L10 titanium aluminide, Ta$_\text{Ti}$ defect, 1-in-16 replacement
functional: PET-MAD-S 1.6 (machine-learned potential)
substitutional energy: 0.39 eV

Rh$_{3}$Sn$_{4}$ [R-3m], (10-11) facet, film 7.0 angstroms in thickness
functional: HSE06
remark: doubtful: it includes the strain energy of another functional's geometry
γ$_{surf}$: 0.90 J m-2

Sc$_{2}$Se$_{3}$ (scandium(III) selenide) [P2$_{1}$/m], (010) facet, film 13.3 angstroms in thickness
functional: HSE06
γ$_{surf}$: 0.69 J m-2

MoCo$_{3}$Si$_{5}$ [P3m1], (11-20) facet, film 5.7 angstroms in thickness
functional: LDA
density of states N(E) averaged over approximately E$_{F}$ ± 0.2 eV: 0.597 states/eV per atom

ordered Na$_{2}$AgP$_{0.5}$Sb$_{0.5}$ [Amm2], neutral V$_\text{P}$ defect, 32-atom simulation cell
functional: HSE06
computed largest eigenvalue gap in the neighborhood of the Fermi level: 0.694 eV
computed ε(lowest unoccupied) − ε(highest occupied): 0.000 eV

CuAlSe$_{2}$ (copper aluminum diselenide) [P4$_{2}$/m], neutral V$_\text{Se}$ defect, 32-atom cell, chemical potentials of the pure elements
functional: LDA
remark: doubtful: it includes the strain energy of another functional's geometry
defect formation energy: 2.39 eV

Bi$_{2}$GeO$_{5}$ [Cmc2$_{1}$]
functional: MACE-MPA-0 (machine-learned potential)
average volume per atom: 15.2 Å^3/atom
expt.: volume 14.46 Å³/atom (diffraction)

CrMnIrSi [F-43m]
functional: r²SCAN+rVV10
density of states N(E) averaged over approximately E$_{F}$ ± 0.4 eV: 0.425 states/eV per atom
spin polarization near the Fermi level: 28.36 %
maximum atom-resolved spin moment: 3.947 μB